Computed values

According to DFT (r2SCAN), Cd5S2Se2Te (C2/m) (remark: doubtful: it includes the strain energy of another functional's geometry) has a heat of formation of -0.61 eV/atom.
According to DFT (LDA), PtCo3Ni (#160) (remark: doubtful: it includes the strain energy of another functional's geometry) has a heat of formation of 0.09 eV/atom.
According to hybrid DFT (HSE06), Pb3Ag2Zn2P4 (P-3m1) (on the lattice of Ca3Ag2Zn2P4) has a density of states N(E) averaged over approximately EF ± 0.4 eV of 0.065 states/eV per atom.
According to DFT (PBEsol), Zn4SeSTe2 (#82) has a heat of formation of -0.55 eV/atom.
According to hybrid DFT (HSE06), LiNCO (#6) has a calculated band-gap energy of 5.35 eV.
According to DFT (r2SCAN), Ta2RuCo3Ni2 (Cmmm) has a V/N of 12.5 Å^3/atom.
At the DFT (PBEsol) level, HgIn2S4 (#82) shows a wavenumber of the lowest-lying optical phonon at the Brillouin zone centre (negative if imaginary) of 51.63 cm⁻¹.
At the N12 level, Ni2MnGa (#139) (at 15 GPa) shows a net magnetic moment μ of 0.94 μB/atom. As measured, Ni2MnGa (phase not stated) at ambient pressure has a saturation moment per atom of 1.04 μB (ground-state moment).
At the AM05 level, MoAs2 (#36) (+1% biaxial strain in the (001) plane) shows a density of states N(E) averaged over approximately EF ± 0.2 eV of 0.212 states/eV per atom.
According to SevenNet-l3i5+D3(BJ) (machine-learned potential), C10H14MgN4O8 (#2) (+0.75% biaxial strain in the (001) plane) has a V/N of 9.2 Å^3/atom. As measured, unstrained C10H14MgN4O8 (P-1) has a volume of 9.69 Å³/atom (293 K, diffraction).
According to HSE06+D3, SnCl3Br (Pmn21) (at 2 GPa) has a V/N of 29.3 Å^3/atom.
At the PET-OMat-S (machine-learned potential) level, Ga5AlAs4Sb2 (P3m1) (remark: without LO-TO splitting) shows a highest optical phonon frequency at Γ of 320 cm⁻¹.
According to hybrid DFT (HSE06), TlNbOBr4 (C2) (-0.8% biaxial strain in the (010) plane) has a calculated band-gap energy of 1.78 eV.
According to rev-vdW-DF2, IrRh6In (P4/mmm) (+3% uniaxial strain along [001]) has a calculated band-gap energy of 0.00 eV.
At the HSEsol level, Ca2MgAg4Ga3 (#115) shows a bulk modulus K of 61 GPa.
According to rVV10, Lu2SeO5 (#39) has a V/N of 14.1 Å^3/atom.
At the EAM (force field) level, FeCoPtNi (#47) shows a wavenumber of the lowest-lying optical phonon at the Brillouin zone centre (negative if imaginary) of 146.8 cm⁻¹.
According to HLE17, NbTaCr2C4 (#166) has a density of states N(E) averaged over approximately EF ± 0.2 eV of 0.334 states/eV per atom, a spin polarization around the Fermi energy of 28.94 % and a maximum local spin moment of 2.745 μB.
According to SevenNet-0 (machine-learned potential), Co2Pt2Ni3Al7 (#123) (-1% biaxial strain in the (001) plane) has a V/N of 12.7 Å^3/atom.
At the DFT (r2SCAN) level, SiSe2 (#15) shows a lattice parameter a of 9.259 angstrom, a cell length b of 16.51 angstrom, a unit-cell parameter c of 9.355 angstrom, a ρ_calc of 3.941 g cm⁻³, a mean nearest-neighbour distance of 2.280 angstrom and a lattice parameter β (conventional cell) of 118.8 °. As measured, SiSe2 (phase not stated) has a density of 3.665 g/cm³.
According to r2SCAN+SOC, BaNiGa2 (#63) (+1.12% shear strain between [001] and [010]) has a density of states N(E) averaged over approximately EF ± 0.2 eV of 0.564 states/eV per atom.
According to PET-MAD-S 1.6 (machine-learned potential), GeAl2S4 (#12) has a V/N of 19.1 Å^3/atom.
According to DFT (PBEsol), wurtzite CdS (P63mc) has an effective mass of electrons of 0.12 m_e. Experiment gives it an electron mass of 0.21 m_e (hexagonal).
According to evGW0@r2SCAN, CO2 (P42/mnm) (started as P42/mnm) has a calculated band-gap energy of 10.92 eV.